First-principles data

DFT (PBE) gives NiCoRu (space group P21/m) (remark: doubtful: it includes the strain energy of another functional's geometry) a ΔHf of 0.2 eV per atom.
BLYP predicts that MgCdZn3Se5 (space group Imm2) (remark: doubtful: it includes the strain energy of another functional's geometry) has a ΔHf of -0.9 eV per atom.
PW91 predicts that MoGeSi (space group Cmcm) (remark: doubtful: it includes the strain energy of another functional's geometry) has a ΔHf of -0.3 eV per atom.
r2SCAN+D3(BJ)-ATM predicts that GeSiP2 (space group Cm) has a ΔHf of -0.1 eV per atom.
DFT (PBEsol) predicts that VNbTa2O10 (space group Pm) has a ΔHf of -2.7 eV per atom.
DFT (PBEsol) predicts that zinc-blende aluminum antimonide has a ΔHf of -0.1 eV per atom. Measurements on it find a formation enthalpy of -50.2 kJ/mol, or -0.26 eV/atom (zincblende, 300 K).
LAK gives LiNbO3-type lithium tantalate (remark: doubtful: it includes the strain energy of another functional's geometry) a ΔHf of -3.1 eV per atom. Measurements on it find a formation enthalpy of -1416 kJ/mol (rhombohedral, powder, 298 K, oxide melt solution calorimetry with thermochemical cycle).
MACE-MPA-0 (machine-learned potential) predicts that Cu3Zn (space group R-3m) has a ΔHf of 0.0 eV per atom. When Cu3Zn (phase not stated) is measured, the formation enthalpy is -0.0781 eV/atom (298 K).